Calculated properties

formula, symmetry, case, observed, theory, result
ZnMn3Al8O16, P-4m2, (110) surface, -, r2SCAN+U, ionization potential (IP) 4.99 eV
indium monotelluride (InTe), No. 166, -, "InTe (tetragonal TlSe-type, I4/mcm): band gap = 0.4 eV (77 K, scanning tunnelling spectroscopy)", HSE06 hybrid DFT, theoretical band gap 0.96 eV
Cs6SbTe5O11F7, No. 2, -, -, r2SCAN+rVV10, net magnetic moment μ 0.00 μB per atom
BaFeNiCuGe2, No. 187, -, -, r2SCAN meta-GGA, density 6.83 g/cm³; energy above the convex hull of competing phases 83 meV/atom; energy of cohesion 4.13 eV atom⁻¹; density of states at the Fermi energy 0.43 per eV per atom
Na6Th7GeF30, No. 148, -, -, r2SCAN meta-GGA, V/N 13.8 Å³/atom
Ca3MgSnTe5, R3m, -, -, G0W0 from r2SCAN (with r2SCAN's spin-orbit coupling added), minimum vertical band gap from one-shot GW with spin-orbit coupling 1.58 eV; theoretical G₀W₀+SOC gap difference Eg(direct) − Eg(fundamental) 0.41 eV
RbZr8Cl8, No. 166, -, -, r2SCAN+rVV10, net magnetic moment μ 0.00 μB per atom
Fe2TcTl, No. 63, -, -, r2SCAN meta-GGA, ΔHf 0.12 eV atom⁻¹
ordered Mg0.6Zn0.4O, No. 139, -, -, r2SCAN meta-GGA, density 4.97 g/cm³; energy above the convex hull of competing phases 38 meV/atom; energy of cohesion 4.63 eV atom⁻¹
CsNiV3O9, No. 188, -, -, DFT (PBEsol), theoretical minimum direct band gap 1.21 eV
LuBi3O6, No. 148, -, -, HSE06 hybrid DFT, theoretical minimum direct band gap 3.58 eV; theoretical fundamental gap including spin–orbit effects 3.17 eV
Ga9Ge2SiBiAs5, No. 156, -, -, r2SCAN meta-GGA, net magnetic moment μ 0.00 μB per atom